Computed values

Mg2ZnP2 (space group P3m1), on the lattice of Mg2ZnAs2
functional: TASK
calculated band gap Eg: 2.11 eV

Sn2TaNbO7 (space group Cm), +3% uniaxial strain along [001], other dimensions held
functional: DFT (r2SCAN)
remark: without LO-TO splitting
top zone-centre optical mode: 835 cm-1

KNa2SbS2Se2 (space group Fmm2)
functional: DFT (PBEsol)
atomic volume: 26.2 Å^3/atom

YAu2Al (space group Fm-3m)
functional: PET-MAD-S 1.6 (machine-learned potential)
atomic volume: 19.7 Å^3/atom

Hf2WAu (space group P4/mmm)
functional: PET-OMat-S (machine-learned potential)
lowest zone-center optical phonon frequency (negative if imaginary): 86.75 cm-1

Ba3In2O6 (space group I4/mmm), -2% biaxial strain in the (110) plane
functional: DFT (r2SCAN)
lattice parameter along the a axis: 4.188 Å
lattice constant c: 21.22 Å
volumetric mass density: 6.586 g/cm³
average nearest-neighbor distance: 2.232 Å
shortest In–neighbor distance in the first coordination shell: 2.065 Å
maximum first-shell bond length around indium: 2.127 Å
experiment: unstrained Ba3In2O6 (I4/mmm): a = 4.192, c = 21.689 Å (diffraction)

titanium digermanide (space group I4/mmm), on the lattice of MoGe2
functional: PET-OMat-S (machine-learned potential)
remark: without LO-TO splitting
top zone-centre optical mode: 235 cm-1

Ni8SnGe (space group C2/m)
functional: DFT (r2SCAN)
⟨d⟩ from the Ni site to its 11 NNs: 2.538 Å

ScRhZn2 (space group I4/mmm)
functional: DFT (PBEsol)
DOS within ~0.2 eV of EF: 0.324 states/eV per atom
average electron speed at the Fermi level: 6.761 10⁵ m/s
VRH shear modulus G: 48.13 GPa
VRH-averaged elastic modulus E: 128.9 GPa
elastic tensor component C11: 174.6 GPa
elastic tensor component C12: 126.8 GPa

NaAg2ScCl6 (space group R-3), +1% uniaxial strain along [1-100]
functional: DFT (r2SCAN)
calculated band gap Eg: 3.30 eV

pyrophyllite dehydroxylate (Al2Si4O11), +1.5% biaxial strain in the (001) plane
functional: SevenNet-0+D3(BJ) (machine-learned potential)
lowest zone-center optical phonon frequency (negative if imaginary): 84.65 cm-1

PdCu (space group R-3m)
functional: hybrid DFT (HSE06)
DOS within ~0.2 eV of EF: 0.321 states/eV per atom
average electron speed at the Fermi level: 8.460 10⁵ m/s

Mg2Pt4Zn2B (space group I4/mmm)
functional: DFT (PBEsol)
bulk modulus: 158 GPa

Co3Pt6CuNi2 (space group C2/m)
functional: MACE-MPA-0 (machine-learned potential)
VRH shear modulus G: 89.56 GPa
VRH-averaged elastic modulus E: 236.7 GPa
highest zone-center phonon frequency of the computed cell: 226.3 cm-1
ΔH_mix relative to CoPt2Cu (R-3m) and CoPt2Ni (R-3m): 9.589 meV/atom
Poisson's ratio (Voigt–Reuss–Hill average): 0.322
aggregate compressional wave velocity VP: 4.706 km/s

Cs2Rb2OBr2 (space group I4/mmm)
functional: DFT (r2SCAN)
remark: doubtful
hole effective mass mh* harmonically averaged over directions: 1.388 m_e

Pt2Mo-type MoNi2 (space group Immm), -1.5% biaxial strain in the (001) plane
functional: PET-OMAD-S (machine-learned potential)
atomic volume: 11.7 Å^3/atom

HfZnNi (space group I4mm)
functional: PET-OMat-S (machine-learned potential)
VRH shear modulus G: 33.95 GPa
VRH-averaged elastic modulus E: 93.61 GPa
elastic tensor component C11: 144.3 GPa
elastic tensor component C12: 114.0 GPa
elastic tensor component C13: 121.6 GPa
elastic tensor component C33: 161.6 GPa

GaAsO4 (space group Cmmm), on the lattice of AlAsO4
functional: TASK
calculated Eg^dir: 3.005 eV

CsRbHgGeSe4 (space group I222)
functional: hybrid DFT (HSE06)
remark: doubtful
me*: 0.50 m_e

Ni4Sn5Ge3 (space group P-43m), +2.4% uniaxial strain along [001], other dimensions held
functional: DFT (r2SCAN)
remark: without LO-TO splitting
top zone-centre optical mode: 209 cm-1

Al2PtPd (space group P4/mmm)
functional: optB88-vdW
DOS within ~0.2 eV of EF: 0.330 states/eV per atom
average electron speed at the Fermi level: 9.489 10⁵ m/s

Ti3Ga (space group Pm-3n)
functional: hybrid DFT (HSE06)
calculated band gap Eg: 0.00 eV

CuSc2O (space group R3m)
functional: DFT-LDA
atomic volume: 13.6 Å^3/atom

Ag2ZnSiS3Se (space group Cm)
functional: DFT (PBEsol)
atomic volume: 20.9 Å^3/atom